ordered Na$_{0.25}$Li$_{0.75}$O in C2/m by SevenNet-l3i5 (machine-learned potential) → bulk modulus 47 GPa
In$_4$Al$_3$P$_4$As$_3$ in P1 by DFT (PBEsol) → calculated widest gap near the Fermi level 0.956 eV, calculated gap between filled and empty levels 0.956 eV
Hf$_5$Co$_4$Pd in P4/mmm, (1 0 1) surface, d$_{slab}$ = 9.2 Å by DFT-LDA → density of states within about 0.2 eV of the Fermi level 1.168 states/eV per atom, spin polarisation near the Fermi level -8.34 %, largest spin moment on one atom 0.535 μB
Z-phase TaCrN in P4/nmm, (1 0 1) surface, d$_{slab}$ = 11.1 Å by TM (remark: doubtful: it includes the strain energy of another functional's geometry) → surface energy 4.04 J/m²
Ruddlesden–Popper Sr3Ti2O7 in I4/mmm, Zr substituting for Ti, 1 in 8 by HSE06 hybrid DFT (remark: doubtful: it includes the strain energy of another functional's geometry) → substitution energy -0.11 eV
Hf$_2$TaIr in P4/mmm, (1 1 0) surface, d$_{slab}$ = 9.2 Å by HSE06 hybrid DFT (remark: doubtful: it includes the strain energy of another functional's geometry) → surface energy 1.98 J/m²
ordered W$_{0.75}$Mo$_{0.25}$C in P$\bar{6}$m2, neutral Mo vacancy, 32-atom host supercell, chemical potentials taken from the elemental phases by revTPSS (remark: doubtful: it includes the strain energy of another functional's geometry) → formation energy 6.41 eV
SrInB$_2$O$_6$ in R$\bar{3}$, B-site Si, 1 out of 8 by v2-sregTM → density of states within about 0.4 eV of the Fermi level 0.441 states/eV per atom
CsLiS in P2$_1$/m by DFT (PBEsol) (remark: doubtful: it relaxed to a cell whose proportions differ from the given one's by over 8%) → volume 33.8 Å³ per atom
ThCo, slab cut parallel to the (001) plane, around 8 angstroms thick, outermost cobalt swapped out for platinum by r2SCAN+rVV10 → work function 3.58 eV
NaTl2MnCl6 in I4/m by r2SCAN meta-GGA → lattice constant a 6.923 Å, lattice constant c 10.76 Å
Al2S3 in R-3, Si substituting for Al (site 2 of 3), 1 in 16 by DD-r2SCANH → calculated widest gap near the Fermi level 1.864 eV, calculated gap between filled and empty levels 1.029 eV, net spin moment of the cell 1 μB, largest spin moment on one atom 0.235 μB; vs experiment: undoped Al2S3 (α, P61): band gap = 4.1 eV (300 K)
Mg$_4$RhGa in I4/mcm, neutral Rh vacancy, 24-atom host supercell by r2SCAN meta-GGA → density of states within about 0.4 eV of the Fermi level 0.365 states/eV per atom
Zn2OS in I-42d, (110) surface, 7.0 Å film by r2SCAN+rVV10 → electron affinity 4.04 eV
CuAu-ordered CuInS$_2$ in P$\bar{4}$m2, In-site Au, 1 out of 8 by optB88-vdW (remark: doubtful) → net spin moment of the cell 0.002 μB
cheremnykhite (Pb$_3$Zn$_3$V$_2$TeO$_{14}$), Pb-site Bi, 1 out of 6 by DFT (PBEsol) → net spin moment of the cell 0.917 μB, largest spin moment on one atom 0.258 μB
VCo in Pm$\bar{3}$m by DFT-LDA → magnetic moment 0.82 μB per atom
ordered In$_{0.2}$Ga$_{0.8}$As$_{0.8}$Sb$_{0.2}$ in Cm, (0 1 0) surface, d$_{slab}$ = 6.2 Å by r2SCAN+SOC (remark: doubtful: it includes the strain energy of another functional's geometry) → surface energy 0.66 J/m²
TaMo$_3$S$_6$Te$_2$ in Cm by rev-vdW-DF2 → density of states within about 0.4 eV of the Fermi level 0.290 states/eV per atom
V$_7$Mo$_2$ in C2/m by AM05 → density of states within about 0.2 eV of the Fermi level 1.346 states/eV per atom
Mg2La3In4 in C2/m, (010) surface, 9.9 Å film by SG4 (remark: doubtful: it includes the strain energy of another functional's geometry) → surface energy 1.02 J/m²
ordered LaRu$_2$Al$_{1.5}$In$_{0.5}$B in I4mm by PET-MAD-S 1.6 (machine-learned potential) → formation energy -0.64 eV per atom
hexagonal LaBr$_3$, Br-site I, 1 out of 18 by evGW@r2SCAN → calculated widest gap near the Fermi level 6.452 eV, calculated gap between filled and empty levels 6.452 eV; vs experiment: undoped LaBr3 (P63/m): optical gap = 5.4 eV (10 K, synchrotron luminescence excitation spectra)
Zr$_2$Sn$_3$S$_7$Se$_3$ in Cm, free-standing 2D crystal, 1 monolayer by DFT-LDA → calculated band gap 0.84 eV
Sc$_4$S in R$\bar{3}$m, (10$\bar{1}$1) surface, d$_{slab}$ = 11.7 Å by HSE06 hybrid DFT (remark: doubtful: it includes the strain energy of another functional's geometry) → surface energy 1.06 J/m²
CoPSe in Pca2$_1$ by DFT-LDA (remark: doubtful: it includes the strain energy of another functional's geometry) → formation energy -0.60 eV per atom
TaNi2Al3 in P4/mmm by DFT (PBEsol) → formation energy -0.54 eV per atom
BaSr2FeO5 in Immm, (010) surface, 5.8 Å film by DFT (PBEsol) → ionization energy 4.87 eV
LaCrOSe$_2$ in C2/m, (0 1 0) surface, d$_{slab}$ = 7.7 Å by r2SCAN meta-GGA → mean distance to the nearest neighbour 2.289 Å, distance between the film's outermost nuclei 6.149 Å, shortest distance between two atoms 1.940 Å
GaBiO$_4$ in Cmmm, O-site N (next to 1 Bi and 2 Ga), 1 out of 16 by MACE-MPA-0 (machine-learned potential) → substitution energy 4.16 eV
V$_3$Ga$_2$N in P4$_1$32 by r2SCAN meta-GGA → lattice constant a 6.557 Å; vs experiment: a = 6.62 Å (cubic)
Hf$_2$NbVN$_4$ in Cm, (0 1 0) surface, d$_{slab}$ = 7.8 Å by rMS-RPBEl → work function 3.30 eV